rock-salt YN, -0.75% uniaxial deformation along [001] / LDA / volume: 13.9 Å³/atom; vs experimental value: unstrained YN (Fm-3m): volume 14.65 Å³/atom (diffraction)
monoclinic Fe₃Cu₂Co₂ (C2/m) / MACE-MPA-0 (machine-learned potential) / lowest optical phonon at the zone centre (negative if imaginary): 73.84 cm⁻¹
rhombohedral Pt₂Cu₄Al (R3m) / PET-OMat-S (machine-learned potential) (remark: without LO-TO splitting) / highest zone-center phonon frequency: 356 cm-1
tetragonal Ti₄CrMoCo₂ (P4/mmm) / r²SCAN / volume: 14.3 Å³/atom
orthorhombic BAlN₂ (Pca2₁) / GGA-PBEsol / mean electron effective mass: 0.66 m_e
orthorhombic CeGa (Cmcm), -2% equibiaxial strain in (001) / GGA-PBEsol / volume: 23.5 Å³/atom
MgHfTe2 (P63/mmc) / r²SCAN / formation energy: -0.77 eV/atom
tetragonal Zr₂Ta₅ (I4/mmm) / GGA-PBEsol / density of states within about 0.2 eV of the Fermi level: 1.372 states/eV per atom
Al2Se3S2 (Cm), +1% uniaxial strain along [010] / r2SCAN0 / calculated smallest direct gap: 3.877 eV
triclinic SnGe₂C₃Si₂ (P1), +1.2% equibiaxial strain in (001) / HSE / volume: 14.4 Å³/atom
rhombohedral HgMg₃STe₃ (R3m) / MACE-MPA-0 (machine-learned potential) (remark: without LO-TO splitting) / highest zone-center phonon frequency: 337 cm-1
trigonal Mg₃HfIr₈ (P3m1) / GGA-PBEsol / density of states within about 0.4 eV of the Fermi level: 0.632 states/eV per atom